| Formula | Space group | Theory | Density [g/cm^3] | Average nearest-neighbor distance ⟨dNN⟩ [Å] | Unit-cell parameter a [Å] | avg. NN distance at the In site (12 neighbors) [Å] | experiment |
|---|---|---|---|---|---|---|---|
| antiperovskite Sc3InC | Pm-3m | PBEsol | 4.750 | 2.440 | 4.506 | 3.186 | a = 4.54 Å (powder) |